## SrAu₂In₂ [No. 129]
DFT (r2SCAN) results
cell volume per atom: 25.0 Å³/atom
measured: SrAu2In2 (Pnma): volume = 24.10 Å³/atom (273 K, diffraction)

## C14 YOs₂
DFT (r2SCAN) results
cell volume per atom: 17.9 Å³/atom